AgBiTe2 [R-3m], Sb substituting for Te, 1 in 14 / PBEsol / substitutional energy: 0.59 eV
CaZrIr₄Si₄ [P4/mmm, No. 123], Al_Si (site 2 of 2), 1 out of 16 / r²SCAN / lattice constant a: 4.033 angstrom / unit-cell edge length c: 9.916 angstrom / ⟨d⟩ from the doped site to its 5 NNs: 2.467 angstrom / volumetric strain based on volume per atom: 0.626 %
ZrTaIr₂ [P4/mmm, No. 123], Zr_Ta⁰, 32-atom supercell, referenced to the pure elements / r²SCAN / defect formation energy: -0.26 eV
half-Heusler DyPdBi, Ag_Pd, 1 out of 8 / PBEsol (remark: doubtful: the cells may be in different spin or electronic states, so their differences needn't come from the stated change) / density of states within about 0.4 eV of the Fermi energy: 1.740 states/eV per atom / total spin moment ms of the cell: 37.94 Bohr magnetons / max. atomic spin moment ms: 4.700 Bohr magnetons
zirconium ditelluride [C2/m, No. 12], (010) surface plane, 11.6 Å slab / PBEsol / workfunction: 4.63 eV
Ti₄Fe₅Ga [P4/mmm, No. 123], (101) surface plane, 11.4 Å slab / r²SCAN (remark: doubtful) / surface energy per unit area: 2.40 J m⁻²
MgVO₃ [Cmcm, No. 63], Na_Mg, 1 out of 6 / PBEsol / total spin moment ms of the cell: 5 Bohr magnetons / max. atomic spin moment ms: 0.668 Bohr magnetons
CaCu3Si3GeO12 [R-3] / PBEsol / modulus of rigidity (Hill average): 159.1 GPa / Young's modulus E in the Hill approximation: 393.8 GPa / maximum phonon frequency at Γ (simulation cell): 756.0 1/cm / max. atomic spin moment ms: 0.621 Bohr magnetons / ΔH_mix relative to CaCu₃Ge₄O₁₂ (Im3̄) and CaCu₃Si₄O₁₂ (Im3̄): 6.248 meV/atom / νH: 0.238
FePTe [P2₁/c, No. 14], (001) surface plane, 5.5 Å slab / r²SCAN / workfunction: 4.52 eV
CdGeO3 [C2/c] / PBEsol / formation enthalpy: -1.49 eV/atom
NaCl-type tin(II) telluride, Ir_Sn, 1 out of 16 / r²SCAN (remark: doubtful) / total spin moment ms of the cell: 1 Bohr magnetons / max. atomic spin moment ms: 0.359 Bohr magnetons
Ta₆NbN₇ [Pm, No. 6] / PBEsol / density of states within about 0.4 eV of the Fermi energy: 0.075 states/eV per atom
Co₃NiS₈ [C2/m, No. 12] / r²SCAN+rVV10 / density: 4.536 g/cm³ / mean nearest-neighbour distance: 2.228 angstrom / lattice constant a: 9.437 angstrom / lattice constant b: 6.649 angstrom / unit-cell edge length c: 7.400 angstrom / interaxial angle β in the conventional cell: 129.1 degrees
TaNi [P6₃/mmc, No. 194], Pd_Ni, 1 out of 18 / TM (remark: doubtful: it includes the strain energy of another functional's geometry) / substitutional energy: 0.25 eV
Ta₂Mo [C2/m, No. 12] / r²SCAN / formation enthalpy: -0.14 eV/atom
beta-gallium(III) nitride, F_N, 1 out of 16 / DD-PBE0 / calculated widest band gap in the vicinity of the Fermi level: 2.180 eV / calculated energy gap between occupied and unoccupied states: 2.180 eV [lab value: undoped GaN (zincblende, F-43m): band gap 3.23 eV (direct, modulated photoreflectance)]
MnFe₂Ge [F4̄3m, No. 216] / r²SCAN / net magnetization: 2.13 μB/atom [lab value: MnFe2Ge (alloy, P63/mmc): saturation moment per atom 1.275 μB (10 K, SQUID magnetometry up to 5 T)]
LiH₂SeI [Pmma, No. 51], Va_H⁰, supercell of 40 atoms / HSE06 / calculated widest band gap in the vicinity of the Fermi level: 2.436 eV / calculated energy gap between occupied and unoccupied states: 1.450 eV / total spin moment ms of the cell: 1 Bohr magnetons / max. atomic spin moment ms: 0.216 Bohr magnetons
ordered W₀.₇₅Mo₀.₂₅ [Fm3̄m, No. 225], Ta_W (next to 8 W), 1 out of 24 / BEEF-vdW (remark: doubtful) / density of states within about 0.4 eV of the Fermi energy: 0.543 states/eV per atom
Ti₃TaAl₂C₂ [P3m1, No. 156], B_C (next to 6 Ti), with 25% boron / r²SCAN+SOC / density of states within about 0.4 eV of the Fermi energy: 0.435 states/eV per atom
Ta2WV3C6 [C2/m], neutral V vacancy (site 1 of 2), 24-atom cell / r²SCAN+SOC / density of states within about 0.4 eV of the Fermi energy: 0.426 states/eV per atom
ordered Hf₀.₈Ti₀.₂S₀.₂Se₁.₈, two-dimensional crystal / LDA / E_vac − E_CBM: 5.41 eV
CoCuAl₅ [R3m, No. 160] / EAM (force field) (remark: doubtful: it relaxed to a cell whose proportions differ from the given one's by over 8%) / lowest zone-centre optic mode frequency (negative when imaginary): 50.88 1/cm
CaCu₃Si₄O₁₂ [Im3̄, No. 204] / GAM / calculated band gap: 0.62 eV
Ga13Si2Al5B5As25 [P1], far pair / PBEsol (remark: doubtful: the reference from which the result counts may be unsound) / energy change ΔE on forming the pair from isolated defects: 0.264 eV
La5SnGe2 [Fmmm], neutral La vacancy (14-fold site), 32-atom cell, from the pure elements / PBEsol / defect formation energy: 1.26 eV
Zr₂TiNi₄Sb₄ [I4̄2m, No. 121], Ti_Zr⁰, 33-atom supercell, referenced to the pure elements / r²SCAN-L (remark: doubtful: it includes the strain energy of another functional's geometry) / defect formation energy: 0.35 eV
rhombohedral antimony [R3̄m, No. 166] / r²SCAN (remark: doubtful) / density of states within about 0.4 eV of the Fermi energy: 0.170 states/eV per atom
Ag₇AuCuSn₂ [Cm, No. 8] / HSE06 / formation enthalpy: -0.01 eV/atom
Nb₂Co₃Zn₂ [R3̄m, No. 166], (0001) surface plane, 6.3 Å slab / PET-OMat-S (machine-learned potential) / surface energy per unit area: 1.06 J m⁻²
Sc3Te4 [Pbam], Br substituting for Te (4-fold site), 1 in 16 / r²SCAN / substitutional energy: -0.27 eV
Al2Te3 [Cc] / HSE06 / calculated direct band gap: 2.313 eV [lab value: Al2Te3 (wurtzite, P63mc): optical gap 2.2 eV (300 K)]